First-principles data

According to PBE+U, pyrophanite (manganese metatitanate) (+2% uniaxial strain parallel to [0001]) (remark: doubtful) has a hole mass (harmonic mean over directions) of 2.542 m_e.
At the MACE-MPA-0 (machine-learned potential) level, CuInO2 [P3m1] (-0.75% biaxial strain in the (0001) plane) shows an energy relative to the unstrained cell of 0.998 meV/atom and a mean in-plane stress, positive in tension of -1.479 GPa.
According to GGA-PBE, face-centered cubic palladium has an elastic constant C44 of 68.19 GPa, a Poisson's ratio (Hill average) of 0.376, a longitudinal speed of sound in a polycrystal of 4.517 km/s, a transverse speed of sound in a polycrystal of 2.011 km/s and an elastic Debye temperature of 271.2 K. When it is measured, the C44 is 71.73 GPa (cubic, single crystal, 300 K), the Poisson's ratio is 0.375, the longitudinal speed of sound is 4.68 km/s, the transverse speed of sound is 1.958 km/s (298 K, quasi-isotropic) and the Debye temperature is 275 K.
According to PBE+D3(BJ), monoclinic BiSbTe3 [Cm] has a density of 7.264 g/cm³ and a mean distance to the nearest neighbour of 3.062 Å.
At the LDA level, orthorhombic HgPt3O6 [Cmmm] (remark: doubtful: it includes the strain energy of another functional's geometry) shows a formation energy of -0.84 eV per atom.
At the PBE+D4 level, orthorhombic Si2P2O [Cmc2_1] (+2% (001) biaxial strain) shows a volume of 18.1 Å³ per atom.
At the r²SCAN level, half-Heusler ScPdSb [F-43m] shows a bulk modulus of 108 GPa.
At the PBEsol+D3(BJ) level, trigonal ZnMg2O3 [P-3m1] (-0.5% uniaxial strain parallel to [0001]) shows a static dielectric constant of 13.0.
At the HSEsol level, trigonal ordered Hf0.5Zr0.5S2 [P-3m1] shows a calculated smallest direct gap of 2.234 eV.
At the LAK level, cubic double perovskite caesium silver antimony iodide shows a mean electron effective mass of 0.21 electron masses.
According to GGA-PBE, hexagonal MoN (molybdenum mononitride) [P6_3/mmc] (under 4 GPa pressure) has a volume of 10.0 Å³ per atom. Experimentally, MoN (P63mc) at ambient pressure has a volume of 10.01 Å³/atom (diffraction).
According to GGA-PBE, tetragonal AlScLa2O6 [P4/mmm] has a formation energy of -3.31 eV per atom.